First-principles data

Task: estimate the rev-vdW-DF2 result for lonsdaleite-type elemental tin.
Answer: lowest zone-center optical phonon frequency (negative if imaginary) 24.53 cm-1

Task: estimate the LAK result for PbGeSSe [Pm].
Answer: electron effective mass 0.45 m_e

Q: What does PBE give for Ni₄Co₉Y₃B₂ [P6/mmm]?
A: The largest local spin magnetic moment μ_spin is 1.510 μ_B.

Task: estimate the PBE result for CoFeB₂ [Pmn2₁] ((010) biaxial strain, ε_∥ = -1.5%, ε_⊥ = 0).
Answer: net magnetic moment μ 0.28 μB per atom

Q: What does LDA give for Nb₂Ti₂CN₃ [I4/mmm]?
A: The unit-cell parameter a is 4.303 Å, the lattice parameter c is 8.576 Å, the ρ is 7.018 g cm⁻³, the mean nearest-neighbor separation is 2.133 Å, the minimum distance from Nb to its nearest neighbors is 2.144 Å and the longest Nb bond length in the first coordination shell is 2.152 Å.

Task: estimate the r2SCAN result for PtB [P63/mmc].
Answer: average volume per atom 11.3 Å³ per atom
In the lab, it shows a volume of 9.91 Å³/atom (diffraction).

Task: estimate the vdW-DF result for MnPS₃ (manganese thiophosphate) [C2/m] ((001) biaxial strain, ε_∥ = +1%, ε_⊥ = 0).
Answer: net magnetic moment μ 0.00 μB per atom

Task: estimate the LDA result for Ru2FeSi [Fm-3m] (remark: doubtful).
Answer: density of electronic states g(E) within roughly 0.2 eV on either side of the Fermi level 0.896 states/eV per atom

Q: What does SCAN give for PbSi3CGe3 [Pmm2]?
A: The density of electronic states g(E) within roughly 0.2 eV on either side of the Fermi level is 0.011 states/eV per atom.

Q: What does LDA give for Pb₃GeS₄ [P4/mmm] (remark: without LO-TO splitting)?
A: The ω_max(Γ) is 255 cm-1.

Task: estimate the B3LYP result for Zn₃HgS₄ [P3m1].
Answer: calculated bandgap 2.27 eV

Task: estimate the PBE result for Sn2Si6CGe7 [P3m1] (remark: doubtful: it includes the strain energy of another functional's geometry).
Answer: ΔE_f 0.26 eV/atom

Q: What does PBEsol give for RuScLa₂O₆ [P4/mmm]?
A: The ρ is 6.889 g cm⁻³, the mean nearest-neighbor separation is 2.140 Å, the unit-cell parameter a is 3.967 Å, the lattice parameter c is 7.965 Å and the mean Sc-site bond distance (CN = 6) is 1.995 Å.

Task: estimate the PBE+D4 result for Cu₇NaO₄ [C2/m] (remark: doubtful: it includes the strain energy of another functional's geometry).
Answer: ΔE_f -0.42 eV/atom

Q: What does PET-OMat-S (machine-learned potential) give for Ti2CoCu [P4/mmm]?
A: The bulk elastic modulus is 147 GPa.

Q: What does r2SCAN give for SbTe₄ [P4/mcc] (remark: doubtful)?
A: The density of electronic states g(E) within roughly 0.2 eV on either side of the Fermi level is 0.325 states/eV per atom.